| crystal | symmetry | system | expt. | functional | remark | result |
|---|---|---|---|---|---|---|
| Zn2GeSiN4 | Pc | +1.5% biaxial strain in the (001) plane | - | DFT-PBEsol | - | longest distance from Ge to its first shell of neighbours 1.883 Å; strain normal to the (001) plane -0.993 % |
| PtPdSi2 | P21/m | -1% biaxial strain in the (010) plane | - | PET-OMat-S (machine-learned potential) | - | volume 15.1 Å³/atom |
| NaFeO2 | C2/m | -2% uniaxial strain along [001] | unstrained NaFeO2 (Pna21): volume = 13.60 Å³/atom (diffraction) | PET-OMat-S (machine-learned potential) | - | volume 10.8 Å³/atom |
| KLiNb2O6 | R3m | -0.8% biaxial strain in the (0001) plane | - | DFT-r2SCAN | - | energy relative to the unstrained cell 0.935 meV/atom; mean in-plane stress, positive in tension -1.190 GPa |
| HfMoC₂ | #166 | - | - | revTPSS | - | density of states within about 0.2 eV of the Fermi level 0.310 states/eV per atom; mean Fermi velocity 5.214 10⁵ m/s |
| PbSnSSe | #160 | +1.6% biaxial strain parallel to (0001), zero out-of-plane strain | - | DFT (LDA) | - | energy relative to the unstrained cell 5.477 meV/atom; mean in-plane stress, positive in tension 2.057 GPa |
| Ga₅As₃Sb₂ | #160 | at 4 gigapascals | - | DFT-PBE | - | change in volume -6.338 % |
| Li8PbO6 | R-3 | - | - | DFT-PBE | - | lowest optical phonon at the zone centre (negative if imaginary) 162.3 cm⁻¹; mean electronic relative permittivity 3.727; long-wavelength refractive index (mean over directions) 1.931 |
| chlorine trifluoride | #36 | - | - | DFT (LDA) | doubtful: this method may have relaxed the cell to another structure than the given one | hole mass (harmonic mean over directions) 1.996 m_e |
| SiO2 | P6222 | - | SiO2 (amorphous): electron mass = 0.5 m_e (film, tunnelling effective mass, thermally grown thin oxide, Fowler-Nordheim tunnelling) | DFT-PBEsol | - | mean electron effective mass 0.52 m_e |
| bismuth tantalate | #115 | - | BiTaO4 (Pnna): volume = 13.72 Å³/atom (diffraction) | MACE-MPA-0 (machine-learned potential) | - | volume 12.5 Å³/atom |
| ZrGeN₂ | #166 | - | - | MACE-MPA-0 (machine-learned potential) | - | elastic constant C44 12.78 GPa |